| formula | space group | method | result | experimental value |
|---|---|---|---|---|
| PbFeO₄B | Pnma | r2SCAN meta-GGA | isotropic shear modulus 35.9 GPa; isotropic Young's modulus 91.7 GPa; isotropic Poisson's ratio 0.277; elastic constant C11 61.2 GPa; elastic constant C12 38.3 GPa; elastic constant C33 118 GPa | - |
| Mo₂BC | Cmcm | DFT (PBE) | isotropic shear modulus 187 GPa; isotropic Young's modulus 469 GPa; isotropic Poisson's ratio 0.254; elastic constant C11 526 GPa; elastic constant C12 205 GPa; elastic constant C13 215 GPa | Young's modulus = 460 GPa (orthorhombic) |
| NaCl-type CaTe | - | BLYP | isotropic shear modulus 22.4 GPa; isotropic Young's modulus 55.1 GPa; isotropic Poisson's ratio 0.229; elastic constant C11 70.7 GPa; elastic constant C12 15.5 GPa; elastic constant C13 15.5 GPa | - |
| β-Mg₂Si | - | r2SCANh | isotropic shear modulus 52.3 GPa; isotropic Young's modulus 121 GPa; isotropic Poisson's ratio 0.159; elastic constant C11 131 GPa; elastic constant C12 23.4 GPa; elastic constant C13 23.4 GPa | shear modulus = 47.6 GPa (single crystal, isotropic average of measured single-crystal elastic constants), Young's modulus = 120 GPa (antifluorite), Poisson's ratio = 0.18, C11 = 121 GPa (300 K), C12 = 22 GPa (single crystal, 298 K, adiabatic) |